BiSb₃Se₂Te₄, neutral vacancy on the Se sublattice (VSe) (next to 2 Bi and 4 Sb) in a sheet, 20-atom cell by PBE0@PBE -> calculated energy gap between occupied and unoccupied states 1.004 eV
SrPd5 in P6/mmm by MACE-MPA-0 (machine-learned potential) -> volume 19.3 Å3/atom [measured: volume = 18.37 Å³/atom (diffraction)]
LaY₂Se₃ (lanthanum yttrium selenide) in Immm by PET-OMAD-S (machine-learned potential) -> bulk modulus K 75 GPa
vaesite (NiS₂), (001) surface plane, 8.3 Å film by PBEsol -> work function Φ 4.88 eV
theta-Al₂O₃, neutral interstitial O (Oᵢ), 30-atom cell by WC -> calculated largest spacing between adjacent energy levels near the Fermi level 3.823 eV, calculated energy gap between occupied and unoccupied states 3.823 eV [measured: undoped Al2O3 (θ, C2/m): band gap = 7.4 eV]
YSc₃InN₅ (yttrium scandium indium nitride) in I4mm by r2SCAN -> single-crystal elastic constant C13 115.9 GPa, single-crystal elastic constant C33 353.3 GPa, single-crystal elastic constant C44 144.8 GPa
Pb3Sn2Se3S2 in Cm by PET-OMat-S (machine-learned potential) -> bulk modulus K 36 GPa
HCdOCl in P63mc, Ag substituting for Cd, 1 in 8 by PBEsol -> calculated largest spacing between adjacent energy levels near the Fermi level 1.499 eV, calculated energy gap between occupied and unoccupied states 0.000 eV
Cd6S5Se in P3m1, Bi substituting for Cd (site 3 of 6), 1 in 18 by SevenNet-l3i5 (machine-learned potential) -> ΔE_sub 1.17 eV
TiWGe₂Si₂ (110) in F222, 8.2 Å film by SevenNet-0 (machine-learned potential) -> surface energy 1.45 J/m²
Li-Rh-Pt-Ga compound Li₂RhPtGa₄ in R-3m, (10-10) surface plane, 3.8 Å film by r2SCAN -> density of states N(E) averaged over approximately EF ± 0.2 eV 0.476 states/eV per atom
HfZrSi₂O₈ in I-4m2, neutral interstitial O (Oᵢ), 36-atom cell by PBE -> largest host-atom relaxation distance 0.746 Å
MoRuGe₂ (molybdenum ruthenium germanide) in P2₁ by PBEsol -> calculated band gap 0.00 eV
WMoO6 in Amm2, sheet, 1 layer by HSE06 -> calculated band gap 1.09 eV
Al₄GeO₈ in C2/m by r2SCAN -> calculated smallest direct gap 4.826 eV
ZrN in P63/mmc, C substituting for N, under +0.8% of biaxial strain in the (0001) plane, 1 in 18 by PET-MAD-S 1.6 (machine-learned potential) -> ΔE_sub 2.01 eV
LiCoPO₄ (100) in I-4, 9.5 Å film by PBEsol -> ionization energy 5.66 eV
Pb₂ZrTiO₆ (lead zirconium titanium oxide) in Pmm2 by r2SCAN (remark: doubtful: it includes the strain energy of another functional's geometry) -> E_f -2.66 eV atom⁻¹
InGa₂AlS₆ (indium gallium aluminum sulfide) in R3 by r2SCAN -> mass density 4.163 g/cm3, average distance from each atom to its closest neighbor 2.402 Å, unit-cell parameter a 6.231 Å, c-axis length 16.86 Å, mean bond length at the Ga site for 6-fold coordination 2.480 Å, mean bond length at the In site for 6-fold coordination 2.619 Å
ordered Ga₀.₂Al₀.₈P in I-4 by GFN1-xTB (tight binding) -> elastic-constant Debye temperature TD 447.4 K
Nb-Ni-Al compound NbNiAl₂ in I-4m2, (100) surface plane, 5.7 Å film by PBE (remark: doubtful: it includes the strain energy of another functional's geometry) -> surface energy 1.89 J/m²
ordered Si₀.₅Ge₀.₅ (11-20) in P-3m1, 9.9 Å film, hydrogen-capped by LDA -> ionization energy 4.71 eV
Ba₂PbO₄ (barium lead oxide) in Pbam by PBE -> volume 18.4 Å3/atom [measured: Ba2PbO4 (I4/mmm): volume = 17.44 Å³/atom (diffraction)]
SnSi4 in C2/m by LDA (remark: doubtful: it includes the strain energy of another functional's geometry) -> E_f 0.09 eV atom⁻¹
Sn₂SiGe₃ in P3m1, neutral vacancy on the Si sublattice (VSi) (next to 4 Sn), 36-atom cell, from the pure elements by WC (remark: doubtful: it includes the strain energy of another functional's geometry) -> energy of formation 0.82 eV
GaN (gallium nitride), neutral vacancy on the N sublattice (VN), 36-atom cell by PBE (remark: doubtful) -> total magnetic moment per cell 0.479 μB, max. atomic spin moment ms 0.040 μB
Hf₂TiC₃ (hafnium titanium carbide) in P2/m, Sc-for-Hf substitution (ScHf) (site 2 of 3), 12.5% Sc by PBE -> density of states N(E) averaged over approximately EF ± 0.4 eV 0.173 states/eV per atom
In₂NAs (11-20) in P3m1, 7.7 Å film by PBE+D3(BJ) -> calculated smallest direct gap 0.485 eV
Nb2Cr2CN in P4mm, O substituting for N, 1 in 4 by PBEsol -> unit-cell parameter a 3.036 Å, c-axis length 7.240 Å, average distance from the dopant site to its 6 nearest neighbors 2.197 Å, ΔV_atom/V_atom 0.179 %
TiMoTe₄ (titanium molybdenum telluride) in C2/m, 2D slab, 1 layer by rev-vdW-DF2 -> work function Φ 5.26 eV
Zr₂GeSiO₈ in I-4 by PBE (remark: doubtful) -> c-axis length 10.67 Å
PbSn₄Se₅ (lead tin selenide) in I4/mmm by PBE (remark: doubtful: it includes the strain energy of another functional's geometry) -> E_f -0.43 eV atom⁻¹